Simulation summary

With PBEsol+D3(BJ), we obtain for chalcopyrite MgSnSb2 (remark: doubtful: it includes the strain energy of another functional's geometry) an energy of formation of 0.0 eV per atom.

With MACE-MPA-0 (machine-learned potential), we obtain for Y3RhZn2 (space group P4/mmm) an energy of formation of -0.5 eV per atom.

As measured, FeTeCl7 (P1) has a = 6.539, b = 8.388, c = 9.966 Å (X-ray diffraction, on the paper's own axes). Calculations on FeTeCl7 (space group P1) (at 2 GPa) with r²SCAN+D3(BJ) yield a lattice constant a of 6.192 Å, a lattice constant b of 7.996 Å, a lattice constant c of 9.434 Å, a density of 3.173 g/cm³, a mean distance to the nearest neighbour of 2.239 Å and a shortest distance from Cl to its first shell of neighbours of 2.126 Å.

With HSE12s, we obtain for Mn2GeSe4 (space group I-42m) (-1.6% uniaxial strain along [001]) a mean electron mass of 0.58 electron masses.

Calculations on Mg2HfZrN4 (space group P2/m) with LDA+U yield a volume of 11 Å³ per atom.

With rVV10, we obtain for C13H10N4Te5 (space group C2) (+0.75% biaxial strain in the (010) plane) (remark: doubtful) a mean electron mass of 3.32 electron masses.

Calculations on Pd3Al (space group Cmmm) (on the lattice of Ni3Al) with HSE06 yield a density of states within about 0.2 eV of the Fermi level of 0.252 states/eV per atom.

Calculations on Y2AsBi (space group P4/mmm) with HSE06 yield a density of states within about 0.2 eV of the Fermi level of 0.067 states/eV per atom.

In the lab, Al0.5In0.5N (alloy, wurtzite, P63mc) shows an optical gap of 2.56 eV (film, sputtered on sapphire, degenerate n-type 10^20-10^21 cm-3, Burstein-Moss shifted). With HSE06@PBE, we obtain for InAlN2 (space group P3m1) a calculated band gap of 1.7 eV.

With PET-MAD-S 1.6 (machine-learned potential), we obtain for Nb4Ru5Ag (space group C2/m) (remark: without LO-TO splitting) a top optical phonon of 230 cm⁻¹.

Calculations on Ba3Bi2P4 (space group C2/c) (on the lattice of Ba3In2P4) with HSE06 yield a calculated band gap of 0.0 eV.

Experiment gives PuSb (Fm-3m) a volume of 30.15 Å³/atom (diffraction). Calculations on rock-salt PuSb with HSE06 yield a volume of 32 Å³ per atom.

Calculations on RaMoF6 (space group R-3m) (-1% biaxial strain in the (11-20) plane) with r²SCAN+SOC yield a largest spin moment on one atom of 1.703 μB and a largest orbital moment on one atom, in size of 0.136 μB.

With B3LYP, we obtain for PbCd3SeTe3 (space group Pmm2) a calculated band gap of 2.1 eV.

Calculations on LaYO3 (space group Imma) with r2SCAN yield a calculated band gap of 4.3 eV.

Calculations on Sr3Ca3SeTeS4 (space group C2) with r2SCAN yield an energy of formation of -2.3 eV per atom.

With r2SCAN, we obtain for Ti4RuFe3 (space group I4/mmm) a calculated band gap of 0.0 eV.

With PBEsol, we obtain for Ba2YInAg2S2Se4 (space group C2/m) (+0.75% uniaxial strain along [100]) a hole mass (harmonic mean over directions) of 0.418 m_e, an energy relative to the unstrained cell of 0.231 meV/atom and a uniaxial stress, positive in tension of 0.404 GPa.

With r²SCAN+rVV10, we obtain for CrGa3 (space group I4/mmm) (remark: not the ground state) a density of states within about 0.2 eV of the Fermi level of 0.328 states/eV per atom, a spin polarisation near the Fermi level of 0.00 % and a largest spin moment on one atom of 2.949 μB.

With HSE06, we obtain for Ag3TlGa2Se6 (space group I-4) a calculated smallest direct gap of 0.858 eV.

With HSE06, we obtain for YBiO2Se (space group Cmcm) (+1.2% biaxial strain in the (100) plane) a volume of 18 Å³ per atom.

With LDA, we obtain for La4SbP2Te (space group P2/m) an energy of formation of -1.6 eV per atom.

With PET-OMat-S (machine-learned potential), we obtain for W4NbMo5 (space group P4/mmm) an elastic constant C44 of 107.0 GPa, a Poisson's ratio (Hill average) of 0.299, a longitudinal speed of sound in a polycrystal of 5.599 km/s, a transverse speed of sound in a polycrystal of 3.001 km/s and an elastic Debye temperature of 394.6 K.

Calculations on BiSb6As (space group R3m) with PET-OMat-S (machine-learned potential) yield a volume of 32 Å³ per atom.